DFT results

rev-vdW-DF2 predicts that CF3C(O)CC(CF3)O* → CF2C(O)CC(CF3)O* + F* on Rh(211) has a C-F distance in the transition state (breaking bond) of 1.91 Å, a magnitude of the transition state's imaginary frequency (rigid slab) of 332 cm-1, a net Bader charge on the adsorbate in the transition state of -1.40 e and a zero-point correction to the forward barrier of -0.05 eV.
ωB97X-D3(BJ) predicts that gaseous RuBr2(CO)4⁻ (doublet, in loosely held pieces, anion of: dibromotetracarbonylruthenium) has a zero-point energy of 0.872 eV.
r²SCAN predicts that O_i in a-In-Ga-Zn-O (In:Ga:Zn = 5:1:3) (site with a peroxide configuration at q = 0, O–Zn = 2.03 Å and O–In = 2.18, 2.65 Å on one O, O–In = 2.10, 2.16 Å on the other) (remark: a learned potential made the glass; not checked against measurements, and a related check on crystals missed; a single hole may be bound too weakly; one site in one model) has a transition level below conduction band (0/-1) of 0.55 eV, a transition level below conduction band (-1/-2) of 0.47 eV, a transition level above valence band (0/-1) of 0.64 eV and a transition level above valence band (-1/-2) of 0.72 eV.
r²SCAN predicts that bcc-Mo(111) + 1 N adatom/cell (lateral cell area of 155 Å²) has a mean Mo-N bond length between added atoms and the substrate of 2.07 Å.
r²SCAN+rVV10//rev-vdW-DF2 gives the reaction TiCpCl3* → TiCpCl2* + Cl* on Al-terminated γ-TiAl(110) (remark: this method puts whole depositions too far uphill; the energy of spin polarization is rev-vdW-DF2's; the slab's lower magnetic state isn't used) a reaction energy (each species adsorbed separately) of -0.91 eV.
r²SCAN gives an O atom (bonded to 1 In, 1 Ga and 2 Zn; 2.57 Å from the defect) at interstitial H (charge -1; as H on metal; nearest metals Ga at 1.5 Å, Zn at 2.7 Å, Ga at 2.8 Å, Ga at 3.0 Å and In at 3.0 Å) in amorphous InGaZnO4 of low density (5.24 g/cm³) (remark: not checked against measurements; a learned potential made the glass; usually not the lowest form at this charge; without the cell's charged background, about 0.2 eV higher per unit of positive charge; with the core hole its sign may differ) an initial-state O 1s binding-energy shift (relative to its element's mean in the defect-free film) of -0.57 eV and an initial-state O 1s binding-energy shift (relative to the same atom without the defect) of -0.12 eV.
RPBE predicts that interstitial N at the coincidence interface of NiAl(110) with bcc Ta(110) (A = 0.70 nm² per solute, coincidence lattice of 2:3 surface meshes, azimuthal rotation 0°, Ta strained by 0.1% and 0.1%) (remark: the same calculation in r2SCAN missed its lab check; an idealized interface, with no sites tried inside the Ta; the conductor would break within itself first) has a Rice-Wang change in the work of separation per solute atom (negative if embrittling) (solute on the NiAl fracture surface) of 2.24 eV.
optB88-vdW//rev-vdW-DF2 gives (CH3)2NNH2(a) → N(CH3)2(a) + NH2(a) on the copper (111) surface (remark: the same calculation in rev-vdW-DF2 missed its lab check) an activation barrier from the adsorbed reactant of 0.81 eV and an energy of the transition state relative to the gas-phase reactant of -0.14 eV.
r²SCAN+rVV10//rev-vdW-DF2 gives BH3* → BH2* + H* on Ru(10-11) (remark: not checked against measurements) a reaction energy (each species adsorbed separately) of -0.48 eV.
harmonic transition-state theory on optB88-vdW//rev-vdW-DF2 predicts that the surface reaction SiHCH2CHCH2(a) → CH2CHCH2(a) + SiH(a) on Si-terminated MnP-structured RhSi(011) (axes b < a < c) (remark: the same calculation in rev-vdW-DF2 missed its lab check on barriers) has a log10 of the forward rate constant in s⁻¹ (200 °C) of 9.3, a log10 of the forward rate constant in s⁻¹ (300 °C) of 10.2, a log10 of the forward rate constant in s⁻¹ (400 °C) of 10.9 and a log10 of the backward rate constant in s⁻¹ (300 °C, per site at unit coverages) of 11.4.
ωB97M-V//ωB97X-D3(BJ) gives the gas-phase dissociative electron attachment e⁻ + SnCl2(NEtMe) → SnCl(NEtMe) + Cl⁻ (remark: not checked against measurements) a thermochemical threshold energy at 0 K of -1.33 eV.
rev-vdW-DF2//r²SCAN+rVV10 gives the etch step (*Si)2(*SiCl)SiCl → (*Si)2SiCl2 + *Si (Cl moving from its neighbour; once the site has reacted with 1 Cl2) on clean p(2×2)-reconstructed Si(100) surface with buckled dimers (1.18 nm² surface cell) (remark: r2SCAN+rVV10 missed its lab check on barriers; the product is barely a minimum) a reverse barrier of 0.00 eV.
ωB97M-V//r²SCAN+rVV10 gives the etch reaction MgF2(s) + Hacac(g) → MgF(acac)(g) + HF(g) of MgF2 bulk in P42/mnm (remark: only r2SCAN+rVV10 has a lab check's verdict) an overall reaction energy per atom removed of 3.28 eV.
HSE06 gives the Fe_Al defect in sapphire (alumina) (charge -2, spin 3/2, about C3 symmetry, nucleus: Al with 6 O at 1.89 to 1.93 Å, 2.77 Å from the atom with the most spin) (remark: the isotropic part lacks core polarization) a principal ²⁷Al hyperfine value (smallest in size) of 0.98 MHz, a principal ²⁷Al hyperfine value (middle in size) of -1.75 MHz and a principal ²⁷Al hyperfine value (largest in size) of -1.75 MHz.
RPBE//r²SCAN+rVV10 predicts that the reaction AsH3(g) → AsH2* + H* (dissociative adsorption) at the two atoms of one dimer (bare Si and bare Si) on bare Si(001)-2×1 surface with one Sn atom buried just below the reaction site (2.36 nm² surface cell) (remark: not checked against measurements) has a reaction energy (from the separated reactants to the product) of -1.86 eV.
optB88-vdW//rev-vdW-DF2 gives CCNH2 on the mixed nickel/silicon-terminated NiSi (111) surface (remark: the same calculation in rev-vdW-DF2 missed its lab check) a formation energy (against CH4(g), NH3(g) and H2(g)) of 2.82 eV.
RPBE//rev-vdW-DF2 predicts that anti-rutile dititanium nitride (remark: not checked against measurements) has a formation energy of -1.19 eV per atom. In the lab, it shows a formation enthalpy of -397.4 kJ/mol (handbook value quoted as experimental).
LDA gives Hf0.5Zr0.5O2 + 3.12 at.% Mg (cation basis), orthorhombic Pbca, antipolar, with 1.56% of O sites empty to balance the dopant charge (in-plane cell vectors of the polar phase's (111) plane scaled by 0% biaxial strain, own orientation of lowest energy, one special quasi-random Zr16Hf15MgO63 cell) (remark: not checked against measurements) an energy relative to the polar Pca21 film of -11.6 meV per formula unit.
rev-vdW-DF2//r²SCAN+rVV10 gives the reaction Sb (adatom) + As (top layer) → Sb (top layer) + As (adatom) (an adatom's exchange into the top layer) on clean AlAs(110) (1.36 nm² cell) (remark: not checked against measurements) a reaction energy of 0.56 eV.
rev-vdW-DF2 on r²SCAN+rVV10 geometries predicts that one Ti atom on free-standing monolayer 1H-MoS2 with Re in place of one Mo (remark: the same calculation in r2SCAN+rVV10 missed its lab check; a lower state that displaces an atom of the sheet isn't counted) has a binding energy (at its deepest site, against the free atom, positive if bound) of 3.47 eV and an energy relative to an adatom on the pristine sheet (at its deepest site) of -0.75 eV.
r²SCAN+rVV10 gives one H2 molecule on free-standing pristine hexagonal bilayer SiO2 (in its well within the opening) a widening of the opening (mean in-plane move of the nearest atoms away from the guest) of 0.00 Å, a largest displacement of an atom of the sheet of 0.03 Å and a net spin moment of 0.00 μB.
binary-encounter-Bethe (BEB) theory on Hartree-Fock orbitals with an ωB97M-V threshold gives gaseous AsO2Br (name: bromodioxoarsenic) (remark: not checked against measurements) a peak total electron-impact ionization cross section of 8.62 Å² and an electron energy at the peak of the ionization cross section of 82 eV.
r²SCAN gives an O atom (bonded to 3 Zn; 3.20 Å from the defect) at an O vacancy holding one H (charge -1; as H on metal; the missing O was bonded to 2 Ga and 2 Zn; nearest metals Ga at 1.5 Å, Ga at 1.6 Å, Zn at 1.9 Å, Zn at 2.4 Å and Zn at 2.9 Å) in amorphous Ga-Zn oxide (Ga:Zn = 1:1) (remark: not checked against measurements; a learned potential made the glass; metals trap two of the electrons, and in HSE06 such forms are almost never as stable as charge +1; without the cell's charged background, about 0.2 eV higher per unit of positive charge; with the core hole its sign may differ) an initial-state O 1s binding-energy shift (relative to its element's mean in the defect-free film) of -0.99 eV and an initial-state O 1s binding-energy shift (relative to the same atom without the defect) of 0.09 eV.
r²SCAN predicts that Al-site Bi in zincblende aluminum arsenide has a distance from the Bi atom to its nearest neighbour, As (charge +2) of 2.68 Å and a displacement of the Bi atom from the lattice site (charge +2) of 0.10 Å.